Simulation summary

InAlZnO4 (R3m), (11-20) surface, 8.2 Å film / HSEsol / electron affinity: 3.99 eV
theta-alumina, neutral vacant O site (site 2 of 3), Al-rich case, periodic cell with 30 atoms / PBEsol+D3(BJ) (remark: doubtful: it includes the strain energy of another functional's geometry) / formation energy: 1.30 eV
CsGeBr2Cl (#8), (010) face, t_film = 16.0 Å / BLYP / computed band gap: 2.41 eV
ZrTa2 (I4/mmm) / DFT-LDA (remark: doubtful: it includes the strain energy of another functional's geometry) / formation energy: 0.09 eV/atom
Ga2Al3As5 (R3m), (11-20) surface, 8.1 Å film / GGA-PBEsol / ionization potential: 5.23 eV
LuScY2O6 (#8) / GGA-PBEsol / static dielectric constant: 31.3
HfSiC2 (#160), Al replacing Si, 1/7 substitution / GGA-PBE (remark: doubtful: it includes the strain energy of another functional's geometry) / substitution energy: 0.66 eV
ordered Sb2S1.5Te1.5 (#8), two-dimensional crystal, layer count 2 / PBE+D3(BJ) / cleavage energy: 0.42 J/m2
In2AlPAs2 (#8), neutral vacant Al site, 30-atom supercell, referenced to the pure elements / PBE+D3(BJ) (remark: doubtful: it includes the strain energy of another functional's geometry) / formation energy: 3.81 eV
MgZn5O6 (P-4m2) / rigid-ion Morse (force field) / energy of mixing from MgO and ZnO in the Pm-3n structure: 0.208 meV/atom
ordered GaTe0.5Se0.5 (#160), -0.5% biaxial strain in the (0001) plane, indexed on the ordered cell / DFT-LDA / computed widest gap near the Fermi level: 0.228 eV / computed gap between filled and empty levels: 0.228 eV [observed: GaTe0.5Se0.5 (alloy, monoclinic, C2/m): band gap 1.8 eV (nanostructure, photoluminescence)]
Ta2CN (#156), biaxially strained by -3% in the (0001) plane / DFT-LDA / density of states within about 0.4 eV of the Fermi level: 0.526 states/eV per atom
TaWN2 (Imm2), (100) surface, 4.4 Å film / GGA-PBEsol / work function: 3.87 eV
Cs2PdC2 (#164), (11-20) face, t_film = 11.5 Å / GGA-PBEsol / ionization potential: 2.26 eV
Ti2IrNiGe2 (#31), (100) face, t_film = 7.7 Å / GGA-PBEsol (remark: doubtful: it includes the strain energy of another functional's geometry) / surface energy: 2.21 J/m2
delafossite PdCoO2 (R-3m), (11-20) surface, 7.0 Å film / GGA-PBE / density of states within about 0.2 eV of the Fermi level: 0.635 states/eV per atom